| formula | space group | case | lab value | functional | result |
|---|---|---|---|---|---|
| Cd1 Hg2 Mg1 Se4 | Pmm2 | - | - | DFT-r2SCAN | a-axis length 4.341 Å; b 8.672 Å; unit cell dimension c 6.068 Å; mass per unit volume 6.206 g/cm^3; ⟨dNN⟩ 2.621 Å |
| Ti4CN3 | R-3m | -1.5% biaxial strain in the (0001) plane | - | DFT-PBE | a-axis length 2.972 Å; unit cell dimension c 29.87 Å; mass per unit volume 5.352 g/cm^3; ⟨dNN⟩ 2.112 Å; min. N–1NN distance 2.108 Å; largest N–ligand distance in the first coordination shell 2.144 Å |
| As1 In2 P1 | P-4m2 | +2% axial strain in the [001] direction | - | DFT-PBE | a-axis length 4.265 Å; unit cell dimension c 6.198 Å; mass per unit volume 4.941 g/cm^3; ⟨dNN⟩ 2.621 Å; min. P–1NN distance 2.606 Å; largest P–ligand distance in the first coordination shell 2.606 Å |
| Cd1 In2 Mg2 O8 Si1 | Cm | +0.8% equibiaxial strain in (001) | - | DFT-r2SCAN | a-axis length 17.48 Å; b 3.316 Å; unit cell dimension c 5.865 Å; mass per unit volume 5.387 g/cm^3; ⟨dNN⟩ 1.930 Å; min. Si–1NN distance 1.653 Å |
| As1 Nb2 P1 | Pc | +1.5% equibiaxial strain in (001) | - | DFT-PBEsol | a-axis length 4.855 Å; b 9.698 Å; unit cell dimension c 6.135 Å; mass per unit volume 7.308 g/cm^3; ⟨dNN⟩ 2.542 Å; min. As–1NN distance 2.572 Å |
| Ti2Ta2Ru5Al | Amm2 | -2% uniaxial strain along [001] | - | DFT-r2SCAN | a-axis length 3.121 Å; b 4.400 Å; unit cell dimension c 21.37 Å; mass per unit volume 11.20 g/cm^3; ⟨dNN⟩ 2.621 Å; min. Ru–1NN distance 2.585 Å |
| CsCoCl3 | P63/mmc | spins ferromagnetic | CsCoCl3 (hexagonal, CsNiCl3 type, P63/mmc): a = 7.19, c = 6.03 Å | DFT-PBE | a-axis length 7.394 Å; unit cell dimension c 5.948 Å; mass per unit volume 3.517 g/cm^3; ⟨dNN⟩ 2.692 Å |
| Ta3Fe2IrC | Fd-3m | - | - | DFT-PBE | a-axis length 11.48 Å |
| germanium(II) fluoride | Pnma | -1.5% axial strain in the [010] direction | unstrained GeF2 (orthorhombic, P212121): density 3.64 g/cm³ (298 K) | rev-vdW-DF2 | a-axis length 8.369 Å; b 5.230 Å; unit cell dimension c 4.348 Å; mass per unit volume 3.860 g/cm^3; ⟨dNN⟩ 1.904 Å; min. F–1NN distance 1.862 Å |
| Al1 Bi2 O6 Ru1 | Fm-3m | at p = 2 GPa | - | DFT-PBEsol | a-axis length 7.666 Å; mass per unit volume 9.467 g/cm^3; ⟨dNN⟩ 2.049 Å; min. O–1NN distance 1.873 Å; largest O–ligand distance in the first coordination shell 1.959 Å; relative volume change -0.954 % |
| Mg1 O3 Zn2 | P3m1 | - | - | DFT-PBE | a-axis length 3.291 Å; unit cell dimension c 15.73 Å; mass per unit volume 4.571 g/cm^3; ⟨dNN⟩ 1.997 Å |
| Be1 Se1 Te1 Zn1 | P3m1 | -1.5% equibiaxial strain in (0001) | - | DFT-PBEsol | a-axis length 3.897 Å; unit cell dimension c 6.628 Å; mass per unit volume 5.351 g/cm^3; ⟨dNN⟩ 2.380 Å; min. Te–1NN distance 2.429 Å; largest Te–ligand distance in the first coordination shell 2.526 Å |
| Hf1 S6 Sn2 | P-3m1 | - | - | r²SCAN+D3(BJ) | a-axis length 3.645 Å; unit cell dimension c 17.75 Å; mass per unit volume 4.944 g/cm^3; ⟨dNN⟩ 2.557 Å; min. Hf–1NN distance 2.540 Å; largest Hf–ligand distance in the first coordination shell 2.540 Å |
| As1 Cr2 Dy3 Si2 | Cmcm | - | - | DFT-PBE | a-axis length 4.142 Å; b 10.89 Å; unit cell dimension c 13.79 Å |
| O6 Pb2 Sb1 V1 | Pmm2 | -1% axial strain in the [010] direction | - | DFT-PBEsol | a-axis length 4.060 Å; b 7.902 Å; unit cell dimension c 4.115 Å; mass per unit volume 8.593 g/cm^3; ⟨dNN⟩ 2.035 Å; min. O–1NN distance 1.753 Å |
| Al2 In3 P5 | I-4m2 | - | - | DFT-PBEsol | a-axis length 4.039 Å; unit cell dimension c 28.56 Å; mass per unit volume 3.945 g/cm^3; ⟨dNN⟩ 2.459 Å; min. P–1NN distance 2.391 Å; largest P–ligand distance in the first coordination shell 2.533 Å |
| Pt1 S2 Se2 V1 | P-3m1 | -1.6% equibiaxial strain in (0001) | - | PBE+D3(BJ) | a-axis length 3.458 Å; unit cell dimension c 21.49 Å; mass per unit volume 6.985 g/cm^3; ⟨dNN⟩ 2.429 Å; min. V–1NN distance 2.399 Å; largest V–ligand distance in the first coordination shell 2.503 Å |
| In5N2As3 | R3m | -0.8% uniaxial strain along [0001] | - | DFT-r2SCAN | a-axis length 3.996 Å; unit cell dimension c 49.55 Å; mass per unit volume 6.012 g/cm^3; ⟨dNN⟩ 2.358 Å; min. In–1NN distance 2.155 Å; largest In–ligand distance in the first coordination shell 2.635 Å |
| F5 Mn4 O3 | Imm2 | - | - | PBE+U | a-axis length 6.255 Å; b 7.215 Å; unit cell dimension c 6.435 Å |
| lithium calcium orthosilicate | I-42m | at p = 7.5 GPa | Li2CaSiO4 (I-42m) at ambient pressure: a = 5.047, c = 6.486 Å (diffraction) | DFT-PBEsol | a-axis length 4.959 Å; unit cell dimension c 6.176 Å; mass per unit volume 3.193 g/cm^3; ⟨dNN⟩ 1.791 Å; min. O–1NN distance 1.637 Å; largest O–ligand distance in the first coordination shell 1.637 Å |
| β-manganese(IV) oxide | P42/mnm | +1.2% equibiaxial strain in (001) | unstrained MnO2 (pyrolusite (β, rutile type), P42/mnm): a = 4.39, c = 2.87 Å; unstrained MnO2 (pyrolusite, rutile type, P42/mnm): density 5.234 g/cm³ (298 K, X-ray density) | DFT-PBEsol | a-axis length 4.423 Å; unit cell dimension c 2.805 Å; mass per unit volume 5.261 g/cm^3; ⟨dNN⟩ 1.867 Å; min. O–1NN distance 1.867 Å; largest O–ligand distance in the first coordination shell 1.896 Å |
| AlN | F-43m | +0.75% uniaxial strain along [111] | unstrained AlN (2H, P63mc): density 3.26 g/cm³; unstrained AlN (zincblende, F-43m): a = 4.38 Å (metastable polytype) | DFT-PBE | a-axis length 4.411 Å; mass per unit volume 3.173 g/cm^3; ⟨dNN⟩ 1.908 Å; min. Al–1NN distance 1.908 Å; largest Al–ligand distance in the first coordination shell 1.915 Å; mean strain normal to the load axis -0.105 % |
| orthorhombic PtSi | Pnma | - | a = 5.595, b = 3.603, c = 5.932 Å (diffraction, on the paper's own axes), density 12.4 g/cm³ (orthorhombic, 298 K) | DFT-PBE | a-axis length 5.656 Å; b 3.636 Å; unit cell dimension c 5.978 Å; mass per unit volume 12.06 g/cm^3; ⟨dNN⟩ 2.437 Å |
| Co1 Mo2 Ni1 Si8 | P2/m | at p = 4 GPa | - | DFT-PBE | a-axis length 6.341 Å; b 3.645 Å; unit cell dimension c 7.625 Å; mass per unit volume 5.242 g/cm^3; ⟨dNN⟩ 2.317 Å; min. Mo–1NN distance 2.522 Å |
| Ba2TiNbO6 | P4/mmm | at 2.5 GPa | - | DFT-PBEsol | a-axis length 4.010 Å; unit cell dimension c 8.003 Å; mass per unit volume 6.600 g/cm^3; ⟨dNN⟩ 2.155 Å; min. Ti–1NN distance 1.993 Å; largest Ti–ligand distance in the first coordination shell 2.005 Å |
| Ge3N4 | I-43d | - | Ge3N4 (phase not stated): density 5.25 g/cm³ (300 K) | DFT-PBEsol | a-axis length 6.838 Å; mass per unit volume 5.691 g/cm^3; ⟨dNN⟩ 1.858 Å |
| MgY2NiAg | Cmmm | +3% biaxial strain in the (100) plane | - | DFT-PBEsol | a-axis length 10.42 Å; b 11.48 Å; unit cell dimension c 3.717 Å; mass per unit volume 5.508 g/cm^3; ⟨dNN⟩ 2.793 Å; min. Ni–1NN distance 2.492 Å |
| Bi1 La1 O6 Sc1 Ti1 | Pm | at p = 2 GPa | - | DFT-PBEsol | a-axis length 5.150 Å; b 3.490 Å; unit cell dimension c 7.685 Å; mass per unit volume 6.452 g/cm^3; ⟨dNN⟩ 1.994 Å; min. O–1NN distance 1.794 Å |
| Al1 Cd1 In1 O4 | R3m | - | - | DFT-PBEsol | a-axis length 3.321 Å; unit cell dimension c 27.00 Å; mass per unit volume 6.148 g/cm^3; ⟨dNN⟩ 1.997 Å |
| B2 N1 P1 | P-6m2 | at p = 1 GPa | - | PBE+D3(BJ) | a-axis length 2.910 Å; unit cell dimension c 6.880 Å; mass per unit volume 2.192 g/cm^3; ⟨dNN⟩ 1.680 Å; min. P–1NN distance 1.680 Å; largest P–ligand distance in the first coordination shell 1.680 Å |
| Al1 Co1 Ru1 Sn1 | P4mm | - | - | DFT-PBE | a-axis length 3.100 Å; unit cell dimension c 6.003 Å; mass per unit volume 8.799 g/cm^3; ⟨dNN⟩ 2.626 Å; min. Ru–1NN distance 2.616 Å; largest Ru–ligand distance in the first coordination shell 3.148 Å |
| Ba5 Nb2 O15 V2 | P-3m1 | - | - | PBE+U | a-axis length 5.780 Å; unit cell dimension c 11.80 Å |